{"formula": "Ga2Al4P5As", "sg": "No. 156", "case": "-3% isotropic strain within the (0001) plane", "xc": "r2SCAN meta-GGA", "average volume per atom [A^3/atom]": 19.9}
{"formula": "Mn2FeAs", "sg": "No. 216", "case": "uniaxial strain ε = -1% along [111]", "xc": "r2SCAN meta-GGA", "remark": "doubtful", "net magnetic moment μ [μ_B/atom]": 0.75}
{"formula": "Ba3Zn2Pb2Si2", "sg": "No. 8", "xc": "MACE-MPA-0 (machine-learned potential)", "average volume per atom [A^3/atom]": 31.1}
{"formula": "Cr2FeGaN", "sg": "P4/mmm", "xc": "HSE06 hybrid DFT", "remark": "doubtful: it includes the strain energy of another functional's geometry", "formation energy per atom [eV/atom]": 0.06}
{"formula": "Pb6Cd4Se4TeS5", "sg": "No. 6", "case": "uniaxial strain ε = -4.5% along [100]", "xc": "HSE06 hybrid DFT", "average volume per atom [A^3/atom]": 25.9}
{"formula": "Ta7Mo", "sg": "No. 123", "xc": "r2SCAN meta-GGA", "average volume per atom [A^3/atom]": 17.7}
{"formula": "MgZn3Se4", "sg": "Cm", "xc": "PET-OMat-S (machine-learned potential)", "remark": "without LO-TO splitting", "highest optical phonon frequency at Γ [cm^-1]": 298}
{"formula": "Cd4HgS5", "sg": "No. 166", "xc": "r2SCAN meta-GGA", "ρ [g/cc]": 6.554, "⟨dNN⟩ [angstrom]": 2.733, "a-axis lattice constant [angstrom]": 3.873, "lattice constant c [angstrom]": 47.43, "average distance from the Cd site to its 6 nearest neighbors [angstrom]": 2.731, "experiment": "Cd4HgS5 (phase not stated): density 5.492 g/cm³ (orthorhombic, calculated from X-ray cell)"}
{"formula": "CsNa2VO4", "sg": "No. 121", "xc": "HSE06 hybrid DFT", "CBM effective mass [m_e]": 1.58}
{"formula": "NaLiZnS2", "sg": "No. 156", "case": "-0.75% isotropic strain within the (0001) plane", "xc": "TASK", "calculated energy gap [eV]": 3.60, "experiment": "unstrained NaLiZnS2 (alloy, P-3m1): band gap 3.41 eV (UV-Vis transmission)"}
{"formula": "AgInSn", "sg": "No. 12", "xc": "HSE06 hybrid DFT", "calculated energy gap [eV]": 0.00}
{"formula": "Pb2FeWO6", "sg": "No. 225", "xc": "PBEsol+DMFT", "highest long-lived on-site d-electron moment in the paramagnetic (PM) phase [μ_B]": 3.810, "max. instantaneous d moment [μ_B]": 3.846}
{"formula": "CeRu2CP", "sg": "No. 63", "case": "+1.5% isotropic strain within the (001) plane", "xc": "DFT (PBEsol)", "energy difference ΔE with respect to the unstrained lattice [meV per atom]": 6.927, "average of the two in-plane principal stresses (tension taken as positive) [GPa]": 5.065}
{"formula": "Pd3NiSn2Sb6", "sg": "No. 148", "case": "lattice fixed to that of Pd3AuSn2Sb6", "xc": "BEEF-vdW", "near-Fermi-level density of states (DOS, window half-width ≈ 0.4 eV) [states/eV per atom]": 0.489}
{"formula": "Co6GaAl5", "sg": "No. 65", "xc": "optB88-vdW", "near-Fermi-level density of states (DOS, window half-width ≈ 0.4 eV) [states/eV per atom]": 0.521}
{"formula": "CoNiAgCu", "sg": "No. 25", "case": "uniaxial strain ε = -1% along [001]", "xc": "EAM (force field)", "average volume per atom [A^3/atom]": 13.0}
{"formula": "MoAu5", "sg": "No. 10", "case": "-0.8% isotropic strain within the (001) plane", "xc": "r2SCAN meta-GGA", "net magnetic moment μ [μ_B/atom]": 0.00}
{"formula": "NbAg2", "sg": "No. 191", "xc": "BLYP", "average volume per atom [A^3/atom]": 18.4}
{"formula": "Hf2WNi4Ge4", "sg": "No. 71", "xc": "MACE-MPA-0 (machine-learned potential)", "average volume per atom [A^3/atom]": 14.5}
{"formula": "C20H28Br2O4", "sg": "P21/c", "case": "at 4 GPa", "xc": "r2SCAN+D3(BJ)", "calculated lowest direct bandgap [eV]": 3.910}
{"formula": "Sr2FeMoSe6", "sg": "Fm-3m", "xc": "DFT (PBEsol)", "average volume per atom [A^3/atom]": 23.7}
{"formula": "Mg2SnZnSe4", "sg": "No. 12", "xc": "PET-OMat-S+D3(BJ) (machine-learned potential)", "remark": "without LO-TO splitting", "highest optical phonon frequency at Γ [cm^-1]": 254}
{"formula": "BaCrV2O8", "sg": "No. 164", "case": "lattice fixed to that of BaMoV2O8", "xc": "r2SCAN meta-GGA", "near-Fermi-level density of states (DOS, window half-width ≈ 0.4 eV) [states/eV per atom]": 0.282, "spin polarisation of the electronic states near the Fermi level [%]": 98.51, "highest spin magnetic moment among all atomic sites [μ_B]": 2.091}
{"formula": "SnGe2SiO8", "sg": "Cmmm", "case": "+1.6% uniaxial strain along [010]", "xc": "r2SCAN meta-GGA", "mh* (harmonic average over directions) [m_e]": 1.456, "energy difference ΔE with respect to the unstrained lattice [meV per atom]": 3.086, "uniaxial tensile stress (negative in compression) [GPa]": 6.830}